SiO2 (space group P6222), +0.75% biaxial strain parallel to (10-10)
functional: DFT-PBE
volume: 14.1 Å³/atom
lab value: unstrained SiO2 (P6222): volume 13.23 Å³/atom (diffraction)

L21 CrCo2Si
functional: DFT-PBEsol
volume: 10.9 Å³/atom

ordered Sn0.5Si0.25Ge0.25O2 (space group Cmmm), at 8 GPa
functional: DFT-PBEsol
volume: 10.0 Å³/atom

Tl4C3 (space group R-3m)
functional: DFT-PBEsol
volume: 18.9 Å³/atom

ordered PdNiGe0.5Si1.5 (space group Pm)
functional: WC
volume: 13.8 Å³/atom

MnCoNi6 (space group P4/mmm), +0.8% biaxial strain parallel to (001)
functional: SevenNet-0 (machine-learned potential)
volume: 11.1 Å³/atom

Pd2CoPtGe4 (space group Pm)
functional: MACE-MPA-0 (machine-learned potential)
volume: 15.7 Å³/atom

FeB-type TiSi (space group Pnma)
functional: DFT-PBE
volume: 14.9 Å³/atom

ordered In0.5Ga0.5As0.5Sb0.5 (space group P3m1), +1% biaxial strain parallel to (0001)
functional: PET-MAD-S 1.6 (machine-learned potential)
volume: 29.2 Å³/atom

Re2S3Se (space group P3m1)
functional: PBE+D3(BJ)
volume: 17.3 Å³/atom

PbCd2S3 (space group Cmmm)
functional: AM05
volume: 24.6 Å³/atom

PbZrO3 (space group Amm2), -0.8% biaxial strain in the (001) plane
functional: CHGNet 0.3.0+D3(BJ) (machine-learned potential)
volume: 14.9 Å³/atom
lab value: unstrained PbZrO3 (Amm2): volume 14.36 Å³/atom (diffraction)